DFT results

trigonal Pt2Al3 (space group P-3m1), at p = 4 GPa by EAM (force field) -> average volume per atom 15.9 Å³/atom
L12-ordered Au3Cu by PET-OMat-S (machine-learned potential) -> lowest q = 0 optical phonon frequency ν_opt (minus sign if imaginary) 75.31 cm⁻¹
TiRhPdSn (space group F-43m), at 15 GPa by DFT-PBE -> average volume per atom 15.3 Å³/atom
rhombohedral Mg2SnGeO6 (space group R3) by DFT-PBE -> me* 0.30 m₀
hexagonal Fe2Si (space group P63/mmc) by BLYP (remark: doubtful: it includes the strain energy of another functional's geometry) -> formation energy from the elements -0.04 eV/atom [expt.: Fe2Si (phase not stated): formation enthalpy = -77.9 kJ/mol]
rhombohedral GaAl4PAs4 (space group R3m), (0001) plane strained biaxially by +2%, remaining dimensions unchanged by DFT-PBE -> lowest q = 0 optical phonon frequency ν_opt (minus sign if imaginary) 50.27 cm⁻¹
orthorhombic Y2Re4SiGeC2 (space group Amm2), (001)-plane biaxial strain: -2.4% by DFT-r2SCAN -> unit cell dimension a 7.173 angstrom, lattice parameter b 3.868 angstrom, unit cell dimension c 11.11 angstrom, theoretical density 11.29 g/cm^3, avg. NN distance rNN 2.191 angstrom, shortest C nearest-neighbour distance 1.935 angstrom
hexagonal AgHgN (space group P-6m2) by SevenNet-l3i5 (machine-learned potential) -> lowest q = 0 optical phonon frequency ν_opt (minus sign if imaginary) 63.37 cm⁻¹
InGa3Se3S (space group P3m1), +2% biaxial strain in the (0001) plane, other dimensions held by DFT-PBEsol -> calculated minimum direct band gap 0.344 eV
tetragonal MgCdGe2P4 (space group I-4), (001)-plane biaxial strain: -2.4% by DFT-PBEsol (remark: doubtful) -> me* 0.36 m₀
orthorhombic Sr2ZrHfO6 (space group Amm2), relaxed from the Cm phase by DFT-PBEsol -> formation energy from the elements -3.40 eV/atom
beta-MoSi2 by WC (remark: doubtful: the gap is so narrow that the bands may be crossed or inverted) -> calculated electronic band gap 0.04 eV
GaAl3As4 (space group Cc) by PBE0@PBE -> calculated electronic band gap 2.71 eV [expt.: Ga0.25Al0.75As (alloy, F-43m): band gap = 2.0 eV (300 K, indirect, Schottky barrier photoresponse)]
orthorhombic Na4AgF3Br2 (space group Immm), +2% uniaxial deformation along [010], cell otherwise fixed by DFT-PBEsol -> energy relative to the unstrained structure 1.086 meV/atom, uniaxial stress σ (positive in tension) 0.915 GPa
rhombohedral AuAg3 (space group R-3m) by DFT-PBEsol -> theoretical density 12.92 g/cm^3, avg. NN distance rNN 2.860 angstrom, unit cell dimension a 2.876 angstrom, unit cell dimension c 28.01 angstrom, average Ag-site bond length (12 nearest neighbors) 2.869 angstrom
orthorhombic PdSe2 (space group Pbca) by DFT-PBEsol -> density of states N(E) averaged over approximately EF ± 0.4 eV 0.574 states/eV per atom
HfSSe (space group P3m1), +3% uniaxial strain along [0001] by PBE+D3(BJ) -> mean lateral strain ε_lat -0.118 %
trigonal Cs3SbAsI9 (space group P3m1) by TPSS -> average volume per atom 48.2 Å³/atom
h-BN (space group P63/mmc), +3% uniaxial strain along [0001] by r2SCAN+rVV10 -> average volume per atom 9.1 Å³/atom [expt.: unstrained BN (P63/mmc): volume = 9.04 Å³/atom (diffraction)]
orthorhombic TiTaC2 (space group Pmmn), shear strain of +4.5% between the [001] and [100] directions by DFT-PBEsol -> lowest q = 0 optical phonon frequency ν_opt (minus sign if imaginary) 122.0 cm⁻¹
trigonal YInN2 (space group P-3m1) by DFT-PBEsol -> theoretical density 7.161 g/cm^3, avg. NN distance rNN 2.372 angstrom, unit cell dimension a 3.381 angstrom, unit cell dimension c 16.29 angstrom, average In-site bond length (6 nearest neighbors) 2.359 angstrom
rhombohedral CdMnSe2 (space group R3m) by PET-OMat-S (machine-learned potential) (remark: not the ground state) -> modulus of rigidity (Hill average) 12.80 GPa, VRH-averaged elastic modulus E 35.12 GPa, c11 67.41 GPa, c12 38.00 GPa, c13 32.58 GPa, c33 68.97 GPa
ordered Bi2Se1.5Te1.5, 2D slab by DFT-r2SCAN -> me* 0.12 m₀
Zn4OSe3 (space group R3m) by DFT-PBEsol -> calculated electronic band gap 0.00 eV